DFT (PBEsol) predicts that NiAg2Cu4 (space group I4mm) has a theoretical band gap Eg of 0.00 eV. PBE0@PBE gives hexagonal ordered Ge0.5Si0.5O2 (space group P63) a theoretical band gap Eg of 6.88 eV. HSE06 hybrid DFT predicts that SrPbZr2O6 (space group P4/mmm) has a theoretical band gap Eg of 4.39 eV. PBE+D3 gives β-GaAlO3 a theoretical band gap Eg of 2.92 eV. In the lab, GaAlO3 (alloy, R-3c) shows a band gap of 6.45 eV (film, XPS energy-loss onset). DFT (PBE) gives Sr2ZnBi2 (space group Ibam) (+2.4% uniaxial strain along [001]) a theoretical band gap Eg of 0.00 eV. DFT (PBEsol) predicts that InH2F (space group P4/mmm) (+1.5% uniaxial strain along [001], other dimensions held) has a theoretical band gap Eg of 0.00 eV. DFT (PBE) gives rhombohedral ordered Sc0.75In0.25N (space group R-3m) ([1-100] axis strained uniaxially by +1.5%) a theoretical band gap Eg of 0.68 eV. GW (G₀W₀@PBE) predicts that cubic HfO2 (external pressure of 8 GPa) has a theoretical band gap Eg of 5.37 eV. As measured, HfO2 (phase not stated) has a band gap of 5.6 eV (approximate, gate dielectric). HSE06@PBE predicts that cubic InB3N4 (space group P-43m) has a theoretical band gap Eg of 4.69 eV. PW91 gives cubic barium lanthanum tantalum oxide (Ba2LaTaO6) (space group Fm-3m) a theoretical band gap Eg of 3.55 eV. AM05 gives tetragonal ordered Hf0.25Zr0.75O2 (space group P-4m2) ((100) plane strained biaxially by +2.25%, remaining dimensions unchanged) a theoretical band gap Eg of 3.97 eV. HSE06 hybrid DFT gives SnMoS4 (space group P-6m2) a theoretical band gap Eg of 0.53 eV. HSEsol gives monoclinic scandium gallium aluminum nitride (Sc3Ga2AlN6) (space group Cm) (external pressure of 12 GPa) a theoretical band gap Eg of 3.08 eV. AM05 gives monoclinic Zn4Te2SSe (space group C2) (C2-ordered) a theoretical band gap Eg of 0.97 eV. HSE06 hybrid DFT gives orthorhombic indium aluminum nitride (In2AlN3) (space group Cmc21) a theoretical band gap Eg of 2.09 eV. WC gives orthorhombic ordered Sn0.5Si0.5O2 (space group Cmmm) a theoretical band gap Eg of 1.73 eV. HSE06 hybrid DFT predicts that BaTiO3 (space group Pm-3m) (on the lattice of SrTiO3) has a theoretical band gap Eg of 3.30 eV. Experimentally, unstrained BaTiO3 (Pm-3m) has a band gap of 3.41 eV (thermal gap from high-temperature equilibrium conductivity (above 600 C), conductivity minimum vs PO2). PBE+D3(BJ) gives tetragonal LiAu2SbI6 (space group P4/m) a theoretical band gap Eg of 0.00 eV. PW91 predicts that tetragonal lead hafnium titanium oxide (Pb2HfTiO6) (space group I4/m) has a theoretical band gap Eg of 2.22 eV. LAK gives monoclinic ordered Sn0.5Ge0.5Te (space group C2/m) (C2/m-ordered) (remark: doubtful: the gap is so narrow that the bands may be crossed or inverted) a theoretical band gap Eg of 0.03 eV. RPBE predicts that monoclinic MnPTe3 (space group C2/m) has a theoretical band gap Eg of 0.00 eV. DFT-LDA gives a freestanding sheet of lead mercury bromide (PbHgBr4) (same cell size and shape as CdHgBr4) a theoretical band gap Eg of 1.72 eV. r2SCAN meta-GGA gives a freestanding sheet of tantalum sulfide (TaS2) (same cell size and shape as TaSe2) a theoretical band gap Eg of 0.00 eV. GW (G₀W₀@PBE) predicts that alpha-CsCl (space group Pm-3m) (-1% isotropic strain within the (111) plane) has a theoretical band gap Eg of 7.78 eV. In experiments on unstrained CsCl (Pm-3m), the band gap is 8.1 eV. r2SCAN meta-GGA gives tetragonal rubidium zinc arsenide (RbZn4As3) (space group P4/mmm) a theoretical band gap Eg of 0.29 eV. Measurements on it find a band gap of 0.58 eV (polycrystal, Arrhenius fit of intrinsic resistivity above 595 K). rSCAN predicts that trigonal ordered Ga0.75Al0.25P (space group P3m1) ([0001] axis strained uniaxially by -1%) has a theoretical band gap Eg of 1.80 eV. DFT (PBE) gives YMo4N5 (space group P4/mmm) (+3% uniaxial strain along [001], other dimensions held) a theoretical band gap Eg of 0.00 eV. DFT (PBEsol) predicts that monoclinic ordered InP0.2As0.8 (space group Cm) (-4.5% isotropic strain within the (001) plane) has a theoretical band gap Eg of 0.00 eV. rSCAN predicts that La3ReO8 (space group Cmcm) (+3.38% shear strain between [010] and [100]) has a theoretical band gap Eg of 2.02 eV. DFT-LDA predicts that L12 Ni3Ge (same cell size and shape as Ni3Si) has a theoretical band gap Eg of 0.00 eV. PW91 predicts that cubic BaZrO3 (space group Pm-3m) (+0.8% isotropic strain within the (110) plane) has a theoretical band gap Eg of 3.09 eV. Experiment gives unstrained BaZrO3 (perovskite, Pm-3m) a band gap of 5.0 eV (powder, optical spectroscopy). PW91 predicts that quartz (SiO2) (space group P3121) has a theoretical band gap Eg of 5.76 eV. In the lab, SiO2 (P3121) shows a band gap of 9.0 eV (quartz, approximate).